Crystal  Symmetry  Case  Functional  Remark  Result  experiment
hexagonal Mn-Co compound MnCo3  P63/mmc, No. 194  -  GGA-PBEsol  doubtful: the run may have ended in a false, metastable or unconverged electronic or spin state  density of states within about 0.2 eV of the Fermi energy 1.622 states/eV per atom; spin polarization near EF 45.02 %; largest on-site spin moment 0.574 μB; total-energy difference E − E_Pmmm 1.54 meV atom⁻¹  Co0.75Mn0.25 (alloy, Fm-3m): ordered moment 0.6 μB (for Co, average moment)
monoclinic YScN2 (yttrium scandium nitride)  C2/m, No. 12  (001) biaxial strain, ε = +3%  GGA-PBEsol  -  calculated E_gap 0.00 eV  -
rhombohedral TiVO3 (titanium vanadium oxide)  R-3, No. 148  (11-20) biaxial strain, ε = +2%  GGA-PBE  -  net magnetization 0.00 μB per atom  -
SrCaTi2O6  Cmcm  -1% biaxial strain in the (001) plane  GGA-PBE  -  unit-cell edge length a 7.709 angstrom; lattice parameter b 7.720 angstrom; cell parameter along the c axis 7.872 angstrom; density 4.529 g cm⁻³; nearest-neighbor distance averaged over all atoms 2.071 angstrom; distance from oxygen to the closest atom in its first coordination shell 1.946 angstrom  -
tetragonal BaSrTi2O6 (barium strontium titanium oxide)  P4mm, No. 99  uniaxially strained by +1.6% along [110], zero transverse strain  revPBE  -  average electron effective mass 0.60 m₀  -
monoclinic TiHfGe2Si2  C2, No. 5  -  PET-OMAD-S (machine-learned potential)  -  E_form -0.55 eV per atom  -
trigonal Se  P3221  -  GGA-PBE  doubtful  volume 29.6 Å³/atom  volume 27.26 Å³/atom (diffraction)
CuPt-ordered InAlP2  R3m, No. 160  -  GGA-PBE  -  unit-cell edge length a 4.049 angstrom; cell parameter along the c axis 19.88 angstrom; density 3.597 g cm⁻³; nearest-neighbor distance averaged over all atoms 2.428 angstrom  -
tetragonal Mn-Co-Sn compound Mn3Co3Sn2  P-4m2, No. 115  (001) plane strained biaxially by -2.4%, remaining dimensions unchanged  MACE-MPA-0 (machine-learned potential)  -  strain energy Es 14.48 meV atom⁻¹; mean in-plane normal stress in the tension-positive convention -7.409 GPa  -
monoclinic Ta-Mo-Co-Ni compound TaMoCo3Ni3  Pm, No. 6  -  PET-OMat-S (machine-learned potential)  -  G_Hill 107.8 GPa; Young's modulus E in the Hill approximation 279.5 GPa; Poisson's ratio from the Hill-averaged bulk and shear moduli 0.297; vL (polycrystal) 5.818 km/s; polycrystalline transverse sound velocity 3.127 km/s; elastic-constant Debye temperature TD 455.8 K  -
trigonal HgCo5O6 (mercury cobalt oxide)  P3m1, No. 156  at a pressure of 8 GPa  r²SCAN  -  calculated E_gap 0.00 eV  -
rhombohedral ScAlO3 (scandium aluminum oxide)  R3c, No. 161  -  r²SCAN  -  orientationally averaged effective hole mass (harmonic average) 1.115 m₀  -
rhombohedral Cs6OBr4  R-3c, No. 167  (0001) biaxial strain, ε = +0.8%  GGA-PBE  -  unit-cell edge length a 14.12 angstrom; cell parameter along the c axis 17.55 angstrom; density 3.727 g cm⁻³; nearest-neighbor distance averaged over all atoms 3.199 angstrom; distance from cesium to the closest atom in its first coordination shell 2.908 angstrom; longest Cs–neighbour distance in the first coordination sphere 2.908 angstrom  -
monoclinic TlAg3Se2 (thallium silver selenide)  C2/m, No. 12  (001) biaxial strain, ε = -2.4%  PET-OMAD-S (machine-learned potential)  -  volume 22.2 Å³/atom  -
orthorhombic GaAl2Sb3 (gallium aluminum antimonide)  Imm2, No. 44  -  GGA-PBE  -  unit-cell edge length a 4.408 angstrom; lattice parameter b 13.21 angstrom; cell parameter along the c axis 6.219 angstrom; density 4.484 g cm⁻³; nearest-neighbor distance averaged over all atoms 2.694 angstrom; distance from gallium to the closest atom in its first coordination shell 2.692 angstrom  -
orthorhombic NaTlNi2O3 (sodium thallium nickel oxide)  P212121, No. 19  -  r²SCAN  -  largest on-site spin moment 1.580 μB  -